Simulation summary

At the PET-MAD-S 1.6 (machine-learned potential) level, cubic lithium silver aluminum fluoride LiAg2AlF6 in Fm-3m, #225 shows a volume of 11.0 Å³ per atom. At the vdW-DF-cx level, Rb2AgSb in Cmcm (remark: doubtful) shows a hole mass (harmonic mean over directions) of 2.077 m_e. According to HSE06, tetragonal manganese copper nitride MnCuN in P4/nmm, #129 (at 12 gigapascals) (remark: doubtful: it relaxed to a cell whose proportions differ from the given one's by over 8%; without LO-TO splitting) has a highest zone-center phonon of 633 cm⁻¹. According to PET-MAD-S 1.6+D3(BJ) (machine-learned potential), orthorhombic LuAt3 in Cmcm, #63 has a formation energy of -1.29 eV per atom. According to r²SCAN+SOC, MgRh3In2 in P-3m1 has a calculated band gap of 0.00 eV. At the HISS+SOC level, orthorhombic Sc4PdAg intermetallic in Cmmm, #65 shows a density of states within about 0.2 eV of the Fermi level of 0.642 states/eV per atom. At the r²SCAN level, rhombohedral barium titanate (uniaxially strained by +1% along [11-20]) (remark: without LO-TO splitting) shows a highest zone-center phonon of 527 cm⁻¹. In the lab, unstrained BaTiO3 (R3m) shows a highest zone-centre phonon of 522 cm⁻¹ (single crystal, Raman scattering). At the AM05 level, Fe3GaSi2 in P6/mmm (-1.6% biaxial strain in the (0001) plane) shows a density of states within about 0.4 eV of the Fermi level of 0.508 states/eV per atom and a largest spin moment on one atom of 1.530 μB. At the HSE06+BSE level, monoclinic barium strontium indium oxide Ba2SrIn2O6 in C2/m, #12 shows a binding energy of the lowest direct exciton of 0.608 eV and an energy of the lowest bright exciton of 2.499 eV. At the PET-MAD-S 1.6 (machine-learned potential) level, tetragonal Na5CuO2Te in P4/mmm, #123 shows a lowest optical phonon at the zone centre (negative if imaginary) of 95.71 cm⁻¹, a mean lattice thermal conductivity at 300 K of 2.660 W/(m K), a lattice thermal conductivity across the c axis at 300 K of 3.094 W/(m K), a lattice thermal conductivity along the c axis at 300 K of 1.792 W/(m K) and a mean lattice thermal conductivity at 300 K with a single isotope of each element of 2.674 W/(m K). According to GGA-PBEsol, orthorhombic niobium titanium carbide Nb2TiC3 in Immm, #71 has a volume of 10.7 Å³ per atom. According to GGA-PBEsol, trigonal HgMg2SSe2 in P3m1, #156 has an electron effective mass of 0.09 electron masses. At the PET-OMat-S (machine-learned potential) level, CaLa2Zn in P4/mmm shows a shear modulus (Hill average) of 16.42 GPa, a Young's modulus (Hill average) of 40.66 GPa, an elastic constant C11 of 52.36 GPa, an elastic constant C12 of 23.30 GPa, an elastic constant C13 of 17.42 GPa and an elastic constant C33 of 27.42 GPa. According to r²SCAN+D3(BJ)-ATM, Ca3WO6 in P21/c (+2.4% biaxial strain in the (100) plane) has an energy relative to the unstrained cell of 11.12 meV/atom and a mean in-plane stress, positive in tension of 5.689 GPa. At the SG4 level, cubic LiPdGa2 intermetallic in Fm-3m, #225 shows a density of states within about 0.2 eV of the Fermi level of 0.222 states/eV per atom, a mean Fermi velocity of 10.73 10⁵ m/s, a Drude plasma energy (mean over directions) of 7.087 eV and a resistivity times mean free path, ρλ (mean over directions) of 11.36 10⁻¹⁶ Ω m². According to GGA-PBEsol, orthorhombic magnesium cadmium zinc selenide MgCd2Zn2Se5 in Imm2, #44 has a density of 5.081 g/cm³, a mean distance to the nearest neighbour of 2.528 Å, a lattice constant a of 4.135 Å, a lattice constant b of 4.139 Å, a lattice constant c of 29.58 Å and a mean distance from the Se site to its 4 nearest neighbours of 2.545 Å. According to r²SCAN, monoclinic Ba2C2Te in C2/m, #12 (remark: without LO-TO splitting) has a highest zone-center phonon of 1889 cm⁻¹. According to PET-OMAD-S (machine-learned potential), tetragonal Cs2GeCl2I2 in I4/mmm, #139 has a formation energy of -1.39 eV per atom. At the HSE06 level, cubic Co7In intermetallic in Fm-3m, #225 (same cell size and shape as Rh7In) shows a calculated band gap of 0.00 eV. According to MACE-MPA-0 (machine-learned potential), cubic TiNiCo4 intermetallic in F-43m, #216 has a formation energy of -0.11 eV per atom. According to LAK, hexagonal niobium ruthenium aluminum carbide Nb6RuAlC4 in P-6m2, #187 has a density of states within about 0.4 eV of the Fermi level of 0.432 states/eV per atom. According to v2-sregTM, Cd3Au2Zn in P4/mmm has a density of states within about 0.2 eV of the Fermi level of 0.287 states/eV per atom. At the mBEEF level, GeSi5C6 in P31m shows a volume of 10.5 Å³ per atom. At the r²SCAN+SOC level, orthorhombic niobium hafnium carbide Nb2HfC3 in Immm, #71 shows a volume of 11.6 Å³ per atom.